Co2GeSi (P21), +1.5% shear strain between [001] and [010]
functional: DFT (PBEsol)
mean nearest-neighbour (NN) spacing: 2.319 Å
distance from silicon to the closest atom in its first coordination shell: 2.295 Å
maximum first-shell bond length around silicon: 2.822 Å

AlSc3O6 (R3), +3% uniaxial strain along [0001], other dimensions held
functional: DFT (PBE)
remark: doubtful
orientationally averaged effective hole mass (harmonic average): 2.267 m₀

YLu3V4O16 (C222)
functional: PBE+U
lattice parameter a: 6.298 Å
b: 10.04 Å
length of lattice vector c: 10.04 Å

2H-Si₀.₅Ge₀.₅, at 2 GPa
functional: r2SCAN meta-GGA
theoretical band gap: 0.63 eV
experiment: Si0.5Ge0.5 (alloy, amorphous): optical gap = 1.43 eV (film, hydrogenated a-Si,Ge:H, about 50 at.% Ge, magnetron sputtered, Tauc plot)

ordered Hg₀.₅Cd₀.₅S (No. 186), +2.25% shear strain between [0001] and [11-20]
functional: DFT (PBEsol)
strain energy per atom: 0.543 meV atom⁻¹
shear stress σs: 0.310 GPa

Pb₂TiHfO₆ (No. 38)
functional: r2SCANh
theoretical Eg^dir: 3.377 eV

ordered Sn₀.₂₅Si₀.₇₅C (No. 215), +1% biaxial strain in the (111) plane
functional: DFT (PBE)
orientationally averaged effective hole mass (harmonic average): 0.630 m₀
strain energy per atom: 3.320 meV atom⁻¹
average in-plane stress (tensile positive): 4.600 GPa

zircon-type LaPO₄
functional: SevenNet-l3i5 (machine-learned potential)
ΔHf: -3.03 eV/atom
experiment: LaPO4 (P21/c): formation enthalpy = -1994 kJ/mol (powder, 298 K, oxide melt solution calorimetry)

SrTi2HfO6 (R32), at 1.5 GPa
functional: DFT (PBE)
mean atomic volume: 11.8 A^3/atom

Ba2YNbO6 (Fm-3m), -0.75% biaxial strain in the (001) plane
functional: r2SCAN meta-GGA
mean atomic volume: 15.0 A^3/atom
experiment: unstrained Ba2YNbO6 (Fm-3m): volume = 14.99 Å³/atom (diffraction)

TaNb₃V₂C₃ (No. 8)
functional: MACE-MPA-0 (machine-learned potential)
mean atomic volume: 13.1 A^3/atom

Sc₃InAl₂N₆ (No. 8), +0.75% biaxial strain in the (001) plane
functional: SevenNet-l3i5 (machine-learned potential)
strain energy per atom: 1.558 meV atom⁻¹
average in-plane stress (tensile positive): 3.059 GPa

TmMn₂B₂C (No. 139)
functional: SevenNet-l3i5 (machine-learned potential)
remark: doubtful: it relaxed to a cell whose proportions differ from the given one's by over 8%
G_VRH: 45.35 GPa
Hill-averaged Young's modulus: 125.1 GPa
elastic constant C11: 209.5 GPa
elastic constant C12: 168.7 GPa
elastic constant C13: 103.2 GPa
elastic constant C33: 416.4 GPa

MgCd₄Se₂Te₃ (No. 119), +1.5% uniaxial strain along [110]
functional: DFT (PBEsol)
orientationally averaged effective hole mass (harmonic average): 0.198 m₀
strain energy per atom: 0.535 meV atom⁻¹
uniaxial normal stress (compression negative): 0.404 GPa

ZrO₂ (No. 68), on the lattice of TiO2
functional: DFT (PBEsol)
average electronic part of the relative permittivity: 5.655
n_avg (long-wavelength limit, mean over directions): 2.378
experiment: unstrained ZrO2 (phase not stated): electronic permittivity = 4.8 (from refractive index squared), refractive index = 2.2 (at 633 nm)

La₂Pt₃Pd₃ (No. 115), +2% biaxial strain in the (100) plane
functional: PW91
remark: doubtful
DOS near EF (about ±0.2 eV): 0.443 states/eV per atom

TaNbO5 (C2/m), -3.6% uniaxial strain along [010], other dimensions held
functional: HSE06@PBE
theoretical band gap: 4.16 eV

Ag₂GaAlO₄ (No. 7)
functional: r2SCAN meta-GGA
orientationally averaged effective hole mass (harmonic average): 3.402 m₀

BiTe (No. 194), started as wurtzite
functional: GFN1-xTB (tight binding)
total energy with respect to the P3̄m1 structure: 481.2 meV atom⁻¹

ZnSnS₂ (No. 6)
functional: DFT (PBEsol)
average S-site bond length (first coordination sphere): 2.489 Å

Nb₄Zn₃Ga₆Si₃ (No. 25)
functional: PET-OMat-S (machine-learned potential)
lowest zone-center optical phonon frequency (negative if imaginary): 78.02 1/cm

SbVS₄ (No. 156), -3% biaxial strain in the (0001) plane
functional: PBE+D3(BJ)
DOS near EF (about ±0.2 eV): 0.445 states/eV per atom
spin polarization P close to the Fermi level: 25.89 %
max. atomic spin moment ms: 1.034 μB
strain energy per atom: 17.64 meV atom⁻¹
average in-plane stress (tensile positive): -4.864 GPa

Zn2SSe (P3m1)
functional: SevenNet-0 (machine-learned potential)
remark: without LO-TO splitting
highest optical phonon frequency at Γ: 261 1/cm

ZrVSe₄ (No. 123)
functional: PET-OMat-S (machine-learned potential)
ΔHf: -0.67 eV/atom